{"formula": "InGa4Sb5", "sg": "I-4", "xc": "PBEsol0", "computed band gap [eV]": 1.27}
{"formula": "LuYO3", "sg": "P3m1, No. 156", "case": "-1% equibiaxial strain in (0001)", "xc": "PBE", "strain-induced change in total energy [meV/atom]": 2.457, "average in-plane stress (tensile positive) [GPa]": -2.943}
{"formula": "Pt2ZnSn", "sg": "F-43m, No. 216", "case": "at p = 16 GPa", "xc": "PET-OMAD-S (machine-learned potential)", "wavenumber of the lowest-lying optical phonon at the Brillouin zone centre (negative if imaginary) [cm^-1]": 127.6}
{"formula": "ordered Ge0.25Si0.75O2", "sg": "Cmmm, No. 65", "xc": "PBEsol", "computed Eg (direct) [eV]": 3.851}
{"formula": "Fe5Co2Ni3", "sg": "P2/m", "case": "+2% uniaxial strain along [010]", "xc": "LDA", "net spin moment [μB per atom]": 1.79}
{"formula": "LiAsF6", "sg": "R-3, No. 148", "case": "+1.6% equibiaxial strain in (0001)", "xc": "r2SCAN", "remark": "doubtful: the pseudopotential, basis or grid may have caused an error", "strain-induced change in total energy [meV/atom]": -0.239, "average in-plane stress (tensile positive) [GPa]": 0.510}
{"formula": "Cs2LiMnC6N6", "sg": "Fm-3m, No. 225", "case": "-3% [110] uniaxial strain", "xc": "LDA", "maximum atom-resolved spin moment [μ_B]": 1.754}
{"formula": "GeSe", "case": "free-standing 2D crystal, in-plane εxx = εyy = +3%", "xc": "HSEsol", "electron affinity (EA) [eV]": 3.53}
{"formula": "CrN", "sg": "I4/mmm, No. 139", "case": "+2.4% equibiaxial strain in (001)", "xc": "PW91", "computed band gap [eV]": 0.00}
{"formula": "ordered CdS0.4Se0.4Te0.2", "sg": "I-4m2, No. 119", "xc": "WC", "remark": "doubtful: it includes the strain energy of another functional's geometry", "formation energy per atom [eV per atom]": -0.53}
{"formula": "ZnPtAs2", "sg": "R3m", "xc": "PBEsol", "mass density [g cm⁻³]": 7.901, "average distance from each atom to its closest neighbor [Å]": 2.398, "cell parameter a [Å]": 4.024, "unit cell dimension c [Å]": 18.44, "⟨d⟩ from the Pt site to its 4 NNs [Å]": 2.407}
{"formula": "LuScSi2O7", "sg": "C2, No. 5", "case": "+2.4% equibiaxial strain in (100)", "xc": "PBEsol", "cell parameter a [Å]": 6.508, "b-axis length [Å]": 8.837, "unit cell dimension c [Å]": 4.813, "mass density [g cm⁻³]": 4.781, "average distance from each atom to its closest neighbor [Å]": 1.735, "smallest first-neighbour distance of scandium [Å]": 2.113}
{"formula": "Zn4S3Se", "sg": "Pm", "xc": "mBJ", "reciprocal of the direction-averaged inverse hole effective mass [mₑ]": 0.594}
{"formula": "AlN", "sg": "F-43m, No. 216", "xc": "rev-vdW-DF2", "mean atomic volume [Å^3/atom]": 10.6, "measured": "AlN (P63mc): volume 10.43 Å³/atom (diffraction)"}
{"formula": "Fe3PdNi2", "sg": "C2/m", "case": "-1% biaxial strain in the (001) plane", "xc": "PET-OMat-S (machine-learned potential)", "strain-induced change in total energy [meV/atom]": 2.143, "average in-plane stress (tensile positive) [GPa]": -2.834}
{"formula": "ordered Ga0.5Al0.5P0.5Sb0.5", "sg": "Pmm2, No. 25", "xc": "PBEsol", "mean atomic volume [Å^3/atom]": 24.3}
{"formula": "Cd2SeTe", "sg": "R3m", "xc": "PBEsol", "mean atomic volume [Å^3/atom]": 31.2}
{"formula": "ordered InP0.75As0.25", "sg": "Cm, No. 8", "xc": "PET-OMat-S (machine-learned potential)", "polycrystalline shear modulus in the Voigt-Reuss-Hill approximation [GPa]": 29.84, "aggregate Young's modulus Y (VRH) [GPa]": 75.80, "νH": 0.270, "empirical Vickers hardness estimate [GPa]": 4.505, "aggregate compressional wave velocity VP [km s⁻¹]": 4.451, "vt (polycrystal) [km s⁻¹]": 2.497}
{"formula": "GaBNSb", "sg": "Pmm2", "xc": "rev-vdW-DF2", "mass density [g cm⁻³]": 5.290, "average distance from each atom to its closest neighbor [Å]": 1.797, "cell parameter a [Å]": 2.812, "b-axis length [Å]": 5.795, "unit cell dimension c [Å]": 8.331, "mean radius of the first coordination shell around the gallium site [Å]": 1.981}
{"formula": "CdCoTe2", "sg": "R3m, No. 160", "xc": "PBEsol", "remark": "not the ground state", "mean atomic volume [Å^3/atom]": 27.5}
{"formula": "K4SnS4", "sg": "P-43m, No. 215", "xc": "PBEsol", "mean atomic volume [Å^3/atom]": 29.8}
{"formula": "CdHg3Zn2Se6", "sg": "P3m1, No. 156", "xc": "Stillinger-Weber (force field)", "bulk elastic modulus [GPa]": 57}
{"formula": "NbZrC2", "sg": "P4/mmm, No. 123", "xc": "r2SCAN", "wavenumber of the lowest-lying optical phonon at the Brillouin zone centre (negative if imaginary) [cm^-1]": 213.9}
{"formula": "AlBN2", "sg": "P-3m1, No. 164", "case": "at p = 3 GPa", "xc": "PBE+D3(BJ)", "volumetric change [%]": -8.497}
{"formula": "Mo2S3Te", "sg": "P3m1", "case": "+1.5% uniaxial strain along [0001]", "xc": "PBE+D3(BJ)", "mean atomic volume [Å^3/atom]": 19.0}
{"formula": "ordered Mg0.5Cd0.5SnO3", "sg": "Cm, No. 8", "case": "-2% [100] uniaxial strain", "xc": "PBE", "remark": "doubtful", "reciprocal of the direction-averaged inverse hole effective mass [mₑ]": 5.172}
{"formula": "Ru2Ni", "sg": "P-3m1", "xc": "MACE-MPA-0 (machine-learned potential)", "polycrystalline shear modulus in the Voigt-Reuss-Hill approximation [GPa]": 132.8, "aggregate Young's modulus Y (VRH) [GPa]": 337.8, "stiffness matrix element C11 [GPa]": 508.0, "stiffness matrix element C12 [GPa]": 172.2, "stiffness matrix element C13 [GPa]": 120.1, "stiffness matrix element C33 [GPa]": 402.1}
{"formula": "ordered In0.5Ga0.25Al0.25N", "sg": "P3m1, No. 156", "case": "+0.5% equibiaxial strain in (11-20)", "xc": "PET-OMAD-S (machine-learned potential)", "strain-induced change in total energy [meV/atom]": 0.615, "average in-plane stress (tensile positive) [GPa]": 1.467}
{"formula": "Ti2Ru3RhAl2", "sg": "P4/mmm, No. 123", "case": "+2% equibiaxial strain in (001)", "xc": "PET-OMAD-S (machine-learned potential)", "mean atomic volume [Å^3/atom]": 14.1}
{"formula": "alpha-Zr", "xc": "PBEsol", "remark": "without LO-TO splitting", "highest phonon wavenumber at q = 0 (without LO–TO splitting) [cm^-1]": 164}
{"formula": "FeAlBO4", "sg": "Pnma", "xc": "PBE+U", "mean atomic volume [Å^3/atom]": 9.3}
{"formula": "LiPtGaCl6", "sg": "P-31c, No. 163", "xc": "r2SCAN", "remark": "doubtful: a missing or small moment may come from starting with too little spin, or none", "density of states N(E) averaged over approximately EF ± 0.4 eV [states/eV per atom]": 0.448}